DFT results

According to r²SCAN, the neutral point defect Ga<sub>Sb</sub> (site 1 of 3) in Al<sub>3</sub>Ga<sub>3</sub>As<sub>2</sub>Sb<sub>4</sub> in Pmm2, No. 25 (24-atom cell, from the pure elements) (remark: doubtful) has a ΔE<sub>f</sub> of 1.74 eV.
According to GGA-PBEsol, Nb<sub>3</sub>TaAs<sub>2</sub>P<sub>2</sub> in Cm, No. 8 has an average DOS within approximately ±0.4 eV of the Fermi level of 0.239 states/eV per atom and a mixing enthalpy with respect to Cm Nb<sub>2</sub>AsP and Cm Ta<sub>2</sub>AsP of -2.974 meV atom⁻¹.
At the vdW-DF-cx level, A15 IrV<sub>3</sub> in Pm-3n, No. 223 shows an average DOS within approximately ±0.4 eV of the Fermi level of 0.827 states/eV per atom.
At the GW (G₀W₀@r2SCAN) level, the RuPS(100) surface in P2<sub>1</sub>/c, No. 14 (5.3 Å film) shows a calculated minimum direct band gap of 0.455 eV.
According to HSE12s, a two-dimensional crystal of 16H polytype of cadmium iodide in P6<sub>3</sub>mc, No. 186 (3 layers) has a calculated minimum direct band gap of 3.564 eV. Experimentally, CdI2 (4-layer polytype, P-3m1) has a smallest direct gap of 3.6 eV (film, 150 nm, 295 K, optical absorption).
At the r²SCAN level, the ZnRb<sub>2</sub>AsH(100) surface in P2<sub>1</sub>/m, No. 11 (13.4 Å film) shows an ionization potential of 2.33 eV.
At the r²SCAN level, the Cu<sub>3</sub>Co(11-20) surface in P-6m2, No. 187 (7.5 Å film) shows a surface energy γ of 1.95 J m-2.
At the optB88-vdW level, a neutral W vacancy (next to 4 Mo and 4 W) in TaW2Mo in Pmmm (32-atom cell) shows an average DOS within approximately ±0.4 eV of the Fermi level of 0.605 states/eV per atom.